{"compound": "Al3PAs2", "space_group": "I-4m2", "system": "-2.25% uniaxial strain along [100]", "method": "PBE", "c-axis lattice parameter [angstrom]": 17.11, "ρ [g/cm³]": 3.247, "⟨d_NN⟩ [angstrom]": 2.424, "minimum first-shell distance around As [angstrom]": 2.451, "maximum first-shell bond length around arsenic [angstrom]": 2.466, "mean transverse strain ε_trans [%]": 0.543}
{"compound": "rhombohedral TiNiSi4", "space_group": "R-3m, no. 166", "system": "ε_[11-20] = +1%, uniaxial", "method": "PBEsol", "c-axis lattice parameter [angstrom]": 22.60, "ρ [g/cm³]": 4.179, "⟨d_NN⟩ [angstrom]": 2.351, "minimum first-shell distance around Ti [angstrom]": 2.576, "maximum first-shell bond length around titanium [angstrom]": 2.735, "mean transverse strain ε_trans [%]": -0.307}
{"compound": "pre-perovskite PbTiO3", "space_group": "I4/m, no. 87", "system": "ε_[110] = -1%, uniaxial", "method": "PBE", "c-axis lattice parameter [angstrom]": 3.808, "ρ [g/cm³]": 6.638, "⟨d_NN⟩ [angstrom]": 1.931, "minimum first-shell distance around Pb [angstrom]": 2.257, "maximum first-shell bond length around lead [angstrom]": 2.610, "mean transverse strain ε_trans [%]": 0.150, "lab value": "unstrained PbTiO3 (I4/m): a = 12.385, c = 3.82 Å (293 K, synchrotron powder diffraction); unstrained PbTiO3 (P4mm): density 7.9 g/cm³ (single crystal)"}
{"compound": "tetragonal Nb4N3", "system": "+1% (100) biaxial strain", "method": "PBEsol", "c-axis lattice parameter [angstrom]": 8.671, "ρ [g/cm³]": 8.270, "⟨d_NN⟩ [angstrom]": 2.170, "minimum first-shell distance around Nb [angstrom]": 2.167, "maximum first-shell bond length around niobium [angstrom]": 2.203, "relative change in the (100) interplanar spacing [%]": -0.343, "lab value": "unstrained Nb4N3 (tetragonal ordered, I4/mmm): a = 4.382, c = 8.632 Å; unstrained NbN0.75 (alloy, tetragonal, I4/mmm): density 8.32 g/cm³ (300 K, 42.9 at.% N)"}
{"compound": "SrCa2F6", "space_group": "I4/mmm", "system": "+1.5% uniaxial strain along [100]", "method": "PBEsol", "c-axis lattice parameter [angstrom]": 16.65, "ρ [g/cm³]": 3.645, "⟨d_NN⟩ [angstrom]": 2.378, "minimum first-shell distance around Ca [angstrom]": 2.358, "maximum first-shell bond length around calcium [angstrom]": 2.393, "mean transverse strain ε_trans [%]": -0.452}
{"compound": "rhombohedral Ti4NbN5", "space_group": "R-3m, no. 166", "system": "ε_[11-20] = -0.75%, uniaxial", "method": "PBE", "c-axis lattice parameter [angstrom]": 37.43, "ρ [g/cm³]": 6.012, "⟨d_NN⟩ [angstrom]": 2.126, "minimum first-shell distance around Ti [angstrom]": 2.110, "maximum first-shell bond length around titanium [angstrom]": 2.133, "mean transverse strain ε_trans [%]": 0.193}
{"compound": "tetragonal LuOs2Si2", "space_group": "I4/mmm, no. 139", "system": "+1.5% (100) biaxial strain", "method": "r2SCAN", "c-axis lattice parameter [angstrom]": 9.611, "ρ [g/cm³]": 12.22, "⟨d_NN⟩ [angstrom]": 2.528, "minimum first-shell distance around Si [angstrom]": 2.375, "maximum first-shell bond length around silicon [angstrom]": 2.459, "relative change in the (100) interplanar spacing [%]": -1.245, "lab value": "unstrained LuOs2Si2 (I4/mmm): a = 4.12, c = 9.573 Å"}
{"compound": "rhombohedral ordered Si0.5Ge0.5", "space_group": "R-3m, no. 166", "system": "ε_[11-20] = -1%, uniaxial", "method": "PBE", "c-axis lattice parameter [angstrom]": 19.44, "ρ [g/cm³]": 3.807, "⟨d_NN⟩ [angstrom]": 2.392, "minimum first-shell distance around Ge [angstrom]": 2.422, "maximum first-shell bond length around germanium [angstrom]": 2.493, "mean transverse strain ε_trans [%]": 0.191}